Simulation summary

Experimentally, BaHfN2 (P4/nmm) has a band gap of 2.17 eV (polycrystal, optical absorption edge). Within HSE, BaHfN₂ (P4/nmm) is found to have a calculated electronic band gap of 2.3 eV.
When MgF2 (P42/mnm) is measured, the band gap is 12.2 eV. Within DD-RSH-CAM, MgF2 (Pbca) is found to have a calculated electronic band gap of 13.6 eV.
K₂Mg₂O₃ (P2₁/c) was studied in HSE, where its calculated electronic band gap equals 4.6 eV.
LiNiCoO₄ (Imma) was studied in r²SCAN, where its calculated electronic band gap equals 0.4 eV.